Calculated properties

Nb16V15TeO80 in Cm, monoclinic / GGA-PBEsol / volume per atom: 16.5 A^3/atom
Zr4MnCu in P4/mcc, tetragonal / r²SCAN / G-modulus: 11 GPa / Young's modulus: 31 GPa
Zr5Te in C2/m, (100) surface / r²SCAN / γ_surf: 1.27 J/m^2
AgRhS2 in R3m, rhombohedral, neutral Ag-site vacancy, at the Ag-rich extreme / r²SCAN / formation enthalpy: 0.52 eV
Sc16PdCu32Ga15 in Im-3m, cubic / r²SCAN / formation energy: -0.40 eV/atom
Hf5Zr3N2 in Ibam, (100) surface / r²SCAN / γ_surf: 1.61 J/m^2
MoGe2 (molybdenum digermanide) in P6222, hexagonal / r²SCAN / bulk modulus K: 177 GPa
D019 Fe3Ga in P63/mmc, hexagonal / r²SCAN / magnetization M: 1.84 μ_B/atom
MgSc7Cr8Te8O48 in P-1, triclinic / r2SCAN+U / calculated band-gap energy: 0.00 eV
GaAlSe3 in Cc, monoclinic / r²SCAN / volume per atom: 25.2 A^3/atom
BaPbO2 in C2/c / r²SCAN / volume per atom: 20.0 A^3/atom
scheelite-type BaMoO4 in I41/a, (001) surface / HSE06, as a correction to r2SCAN+rVV10 / HSE06 ionization potential: 8.01 eV / electron affinity χ calculated with HSE06: 2.43 eV
Ba3ZnGe2 in Pnma, orthorhombic / r²SCAN / G-modulus: 13 GPa / Young's modulus: 34 GPa
OsAl15Bi8As8 in C2 / r2SCAN+rVV10 / bulk modulus K: 61 GPa
ordered Zr0.8Ti0.2N in I4/m, tetragonal / r²SCAN / formation energy: -1.90 eV/atom
BaAg2SiS4 in I222, orthorhombic / HSE / calculated band-gap energy: 1.96 eV; vs expt.: BaAg2SiS4 (tetragonal, I-42m): band gap = 2.2 eV
Ba2NbF8 in Cm, monoclinic / HSE / calculated band-gap energy: 2.31 eV
KBiGeS4 in P21/c / r²SCAN / volume per atom: 27.2 A^3/atom; vs expt.: volume = 26.33 Å³/atom (93 K, diffraction)
(010) Mg2CdS3 surface in Cmc21, orthorhombic / r²SCAN / γ_surf: 0.56 J/m^2
ZrSnO3 in R-3 / r2SCAN+rVV10 / calculated band-gap energy: 2.38 eV
ZrAgIn2 in P4/mmm, tetragonal / r2SCAN, Reuss's bound at 300 K / r2SCAN Reuss-averaged bulk modulus at 300 K: 90.7 GPa
Ca2Pd6Be in Fm-3m, cubic / r²SCAN / formation energy: -0.66 eV/atom
Mn2Ag3 in P4/m, (121) surface, slab: large / RPBE / DFT (RPBE) adsorption energy for H*: -0.30 eV / DFT (RPBE) adsorption energy for Cl*: -1.48 eV / ΔE_H* − ΔE_Cl* (RPBE): 1.18 eV
Ti3Si2 in P4/mbm, (201) surface / r²SCAN / γ_surf: 2.16 J/m^2